Calculated properties

According to DFT (PBEsol), monoclinic Na2CdSnSe4 [C2/m] (under biaxial strain of -2.25% in the (010) plane) has a longest distance from Se to its first shell of neighbours of 3.010 Å and a strain normal to the (010) plane of 1.450 %. According to optB88-vdW, Ruddlesden-Popper strontium orthotitanate [I4/mmm] (remark: without LO-TO splitting) has a highest zone-center phonon frequency of 549 cm-1. As measured, it has a highest zone-centre phonon of 578 cm⁻¹ (powder, Raman). At the DFT (PBE) level, a two-dimensional crystal of boron nitride shows a computed smallest direct gap of 4.661 eV. According to PBE0@PBE, paraelectric lithium niobate [R-3c] ((11-20) plane strained biaxially by +1.5%, remaining dimensions unchanged) has a computed band gap of 5.00 eV. Experiment gives unstrained LiNbO3 (R3c) a band gap of 4.0 eV (approximate). According to SevenNet-0 (machine-learned potential), Pb2ZrNbO6 [P4/mmm] has a lowest optical phonon at the zone centre (negative if imaginary) of -106.8 cm⁻¹. According to DFT (PBE), orthorhombic Ba2InBi [Amm2] has a volume of 42.2 Å³/atom. According to DFT (PBE), cubic K2AgCoF6 [Fm-3m] has a net magnetic moment of 0.30 μB/atom. At the SCAN level, orthorhombic In2GaAlAs4 [Pmm2] ((100) plane strained biaxially by -2.4%, remaining dimensions unchanged) shows a computed band gap of 0.78 eV. According to DFT-LDA, a two-dimensional crystal of SnGeBi4Te8 (+3% in-plane uniaxial strain perpendicular to the shortest lattice vector) has a computed band gap of 0.45 eV. At the r²SCAN+D3(BJ)-ATM level, monoclinic CuAsCl4 [C2/m] shows a formation energy of -0.64 eV/atom. According to HSE06@PBE, γ-silver sulfide iodide has a computed band gap of 1.32 eV. In the lab, Ag3SI (β, Pm-3m) shows an optical gap of 1.11 eV (298 K, annealed, photoacoustic spectroscopy). According to DFT-LDA, monoclinic Ge4S2SeTe [Pm] has a hole mass (harmonic mean over directions) of 0.214 m_e. At the HSE06@PBE level, AgLiCl2 [R-3m] (+1% uniaxial strain along [0001]) shows a computed smallest direct gap of 4.567 eV. At the DFT (PBE) level, monoclinic Pt4GeSi3 [Pm] (under uniaxial strain of -1% in the [010] direction) shows a volume of 15.7 Å³/atom. According to DFT (PBEsol), hexagonal KSrCO3F [P-6m2] (+4.5% [0001] uniaxial strain, lateral dimensions fixed) has a mean distance to the nearest neighbour of 1.871 Å, a shortest distance from Sr to its first shell of neighbours of 2.453 Å and a longest distance from Sr to its first shell of neighbours of 2.628 Å. At the DFT (PBE) level, trigonal vanadium ditelluride [P-3m1] shows a lowest optical phonon at the zone centre (negative if imaginary) of 97.74 cm⁻¹. According to GW (G0W0@LDA), 1T-hafnium disulfide [P-3m1] (under uniaxial strain of +1% in the [1-100] direction) has a computed band gap of 1.86 eV. As measured, HfS2 (P-3m1) has a band gap of 1.96 eV (n-type). According to LAK, tetragonal magnesium oxide [P4_2/mnm] has a volume of 12.4 Å³/atom. In experiments on MgO (Fm-3m), the volume is 9.34 Å³/atom (diffraction). At the SCAN level, ZrCuSiAs [P4/nmm] (+2% biaxial strain in the (001) plane) shows a density of states within about 0.2 eV of the Fermi level of 0.153 states/eV per atom. At the DFT (PBEsol) level, PbCdTe2 [R-3m] (+0.75% biaxial strain in the (0001) plane) shows a volume of 30.3 Å³/atom. At the PET-OMat-S+D3(BJ) (machine-learned potential) level, PbTiCl6 [R3] shows an elastic constant C44 of 6.50 GPa and a Poisson's ratio (Hill average) of 0.312. At the DFT (r2SCAN) level, orthorhombic WMoS6 [Amm2] shows a formation energy of -0.26 eV/atom. According to DFT (PBEsol), W3TeO12 [Cm] (at 5 GPa) has a computed band gap of 1.06 eV. According to PET-OMat-S (machine-learned potential), MgAl3B8 [C2/m] has a shear modulus (Hill average) of 118.5 GPa, a Young's modulus (Hill average) of 292.2 GPa, a highest zone-centre vibration of the computed cell of 921.6 cm⁻¹ and an energy relative to the Pmmm order of 3.029 meV/atom. At the GLLB-SC level, trigonal Cu4AlGa3O8 [P-3m1] shows a computed smallest direct gap of 2.905 eV. According to vdW-DF2, B2NP [P-6m2] has a lowest optical phonon at the zone centre (negative if imaginary) of -237.1 cm⁻¹. According to PBE+D3(BJ), trigonal HfZrSe4 [P-3m1] (under biaxial strain of +2.25% in the (0001) plane) has a computed smallest direct gap of 0.819 eV. According to DFT (PBEsol), orthorhombic SrCaH4 [Pmn2_1] has a computed band gap of 2.71 eV. At the DFT (r2SCAN) level, rock-salt AgCl [Fm-3m] (at 1 GPa) shows a lattice constant a of 5.507 Å, a density of 5.699 g/cm³, a mean distance to the nearest neighbour of 2.754 Å, a shortest distance from Ag to its first shell of neighbours of 2.754 Å, a longest distance from Ag to its first shell of neighbours of 2.754 Å and a change in volume of -1.829 %. In the lab, AgCl (cerargyrite, Fm-3m) at ambient pressure shows a density of 5.56 g/cm³ (given as specific gravity). In the lab, AgCl (rock salt, Fm-3m) at ambient pressure shows a = 5.556 Å. According to hybrid DFT (HSE06), alpha-mercuric iodide [P4_2/nmc] has a computed smallest direct gap of 2.098 eV. As measured, it has a band gap of 2.1 eV (red tetragonal, 300 K). At the DFT (PBEsol) level, rhombohedral Ti8C5 [R-3m] (16 GPa) shows a density of states within about 0.4 eV of the Fermi level of 0.472 states/eV per atom. At the DFT (PBEsol) level, WMoN2 [Pmc21] (-2.4% biaxial strain in the (010) plane) shows a volume of 9.7 Å³/atom.